At the DFT-PBE level, Pt-site Bi in platinum diiodide (P-1) (1 in 12) (remark: doubtful: it includes the strain energy of another functional's geometry) shows a ΔE_sub of -0.35 eV. At the DFT-PBEsol level, the (11-20) surface of CoCu (P-6m2) (4.9 Å film) (remark: doubtful) shows an electron spin polarization in an energy window around EF of -66.63 %. At the DFT (LDA) level, a 2D sheet of carbon (R-3m) (2 layers) (remark: doubtful) shows a vacuum work function of 4.50 eV. Measurements on C (epitaxial graphene on buffer layer, P63/mmc) find a work function of 4.28 eV (monolayer, XPEEM photoemission threshold). At the DFT-PBEsol level, Cu-site Pt (site 2 of 2) in Ti-Cu-Al compound Ti₃Cu₂Al₂ (I4mm) (25% Pt) shows a density of states within about 0.4 eV of the Fermi energy of 0.748 states/eV per atom. At the PBE+rVV10L level, a neutral Cl monovacancy in monoclinic KO₃Cl (40-atom cell) shows a total spin moment per cell of 1.002 Bohr magnetons and a largest single-site spin moment (m_max) of 0.340 Bohr magnetons. At the DFT (LDA) level, the (1 1 0) face of zirconium titanium nitride ZrTi₂N₃ (I4/mmm) (4.4 Å film) shows a vacuum work function of 2.85 eV. At the DFT (LDA) level, the (11-20) ordered Cd₀.₂Hg₀.₈Te surface (R3m) (4.6 Å film) shows a VBM depth below vacuum of 5.25 eV. According to DFT-r2SCAN, Ta substituting for Ti (site 3 of 3) in Ti3VAl2C2 (P3m1) (1 in 12) has a ΔE_sub of 0.32 eV. At the PET-MAD-S 1.6 (machine-learned potential) level, the Al-Pb compound AlPb₃ (Pm-3m) shows a volume of 28.8 Å^3/atom. According to PBEsol+D3(BJ), the (1 0 0) ordered Ga₀.₂₅Al₀.₇₅ surface (P2₁/m) (6.6 Å film) has a theoretical band gap Eg of 0.00 eV. According to B3LYP, the sodium scandium oxide NaScO₂ (I4₁/amd) has a theoretical largest Eg near the Fermi energy of 5.535 eV and a theoretical HOMO-LUMO gap of 5.535 eV. According to PBE+D3, the (110) surface of zinc-blende GaP (F-43m) (9.6 Å film) (remark: doubtful: it includes the strain energy of another functional's geometry) has a surface energy γ of 0.97 J/m^2. Experimentally, it has a surface energy of 1.9 J/m² (zinc-blende, (110) face). At the PET-OMat-S (machine-learned potential) level, the (1 1 0) zinc-blende gallium(III) nitride surface (F-43m) (20.7 Å film) shows a surface energy γ of 1.76 J/m^2. At the DFT-PBE level, the (1 1 0) face of titanium tantalum carbide TiTaC₂ (P4/mmm) (6.6 Å film) shows a density of states within about 0.2 eV of the Fermi energy of 0.266 states/eV per atom. At the DFT (LDA) level, the (10-11) face of La-Al-Pb compound LaAl₂Pb₂ (P-3m1) (10.9 Å film) shows a theoretical band gap Eg of 0.00 eV. At the DFT-PBEsol level, In4GaP5 (Imm2) shows a length of lattice vector a of 4.088 angstrom, a lattice constant b of 20.47 angstrom, a c of 5.786 angstrom, a crystallographic density Dx of 4.691 g/cm³, an average nearest-neighbour interatomic distance of 2.468 angstrom and a smallest interatomic separation of 2.362 angstrom. According to HSE06@PBE, the (11-20) ordered Ga₀.₂₅Al₀.₇₅N surface (P3m1) (7.8 Å film) has a VBM depth below vacuum of 6.55 eV. At the DFT-PBE level, the (11-20) Au₂Ge₂Te₅ surface (P-3m1) (4.2 Å film) shows an average nearest-neighbour interatomic distance of 2.716 angstrom, an extent of the slab's atomic coordinates along the surface normal of 2.400 angstrom and a smallest interatomic separation of 2.695 angstrom. According to WC, the (1 0 0) GeSi₅ surface (I-4m2) (7.7 Å film, hydrogen-capped) has an electron affinity χ of 3.59 eV. At the DFT-r2SCAN level, the (1 0 0) Au₄N₃F₃ surface (C2) (13.4 Å film) shows a VBM depth below vacuum of 5.96 eV. According to DFT-PBE, the (0 0 1) CrB-type strontium monosilicide surface (12.2 Å film) (remark: doubtful) has a density of states within about 0.2 eV of the Fermi energy of 0.239 states/eV per atom. At the PET-OMat-S (machine-learned potential) level, the (11-20) face of zirconium niobium nitride ZrNbN₂ (P-6m2) (9.1 Å film) shows a surface energy γ of 2.11 J/m^2. According to DFT-PBE, the (1 0 0) face of Pd-Fe compound Pd₃Fe (Pmmn) (8.9 Å film) has a net magnetization of 1.04 μB/atom. At the AM05 level, the (11-20) NiAs-type PtSb surface (8.5 Å film) shows a density of states within about 0.2 eV of the Fermi energy of 0.436 states/eV per atom. According to DFT-r2SCAN, Al₆As₄SbP (C222) has a mh* (harmonic average over directions) of 0.290 m₀, a highest phonon frequency at q = 0 for the cell used in the calculation of 418.1 cm⁻¹ and an E_mix (ref. Al₃As₂Sb and Al₃As₂P, both I-4m2) of 4.928 meV per atom. According to SevenNet-l3i5 (machine-learned potential), the (11-20) α-lithium metaaluminate surface (7.1 Å film) has a surface energy γ of 1.95 J/m^2. At the DFT-r2SCAN level, a neutral Si vacancy (site 2 of 2) in SnSi2Ge3 (P3m1) (24-atom cell, from the pure elements) (remark: doubtful: it includes the strain energy of another functional's geometry) shows a defect formation energy of 2.57 eV. At the DFT-PBEsol level, Zr₄VTa₃C₄N₄ (P3m1) (remark: doubtful) shows a largest single-site spin moment (m_max) of 0.164 Bohr magnetons. According to HSE06@PBE, the (10-11) ilmenite-type LN surface (R-3) (8.7 Å film) has an electron affinity χ of 2.99 eV. In the lab, LiNbO3 (R3c) shows an electron affinity of 1.5 eV. According to DFT (LDA), the (1 1 0) tantalum metal surface (Im-3m) (20.9 Å film) (remark: doubtful: it includes the strain energy of another functional's geometry) has a surface energy γ of 2.69 J/m^2. Experiment gives Ta (Im-3m) a mean surface energy of 2.5 J/m² (at the melting point). According to HSEsol, Sc3GaO6 (R3) has a theoretical band gap Eg of 5.91 eV. According to HSE06@PBE, beta-germanium(IV) nitride has a theoretical Eg^dir of 3.272 eV.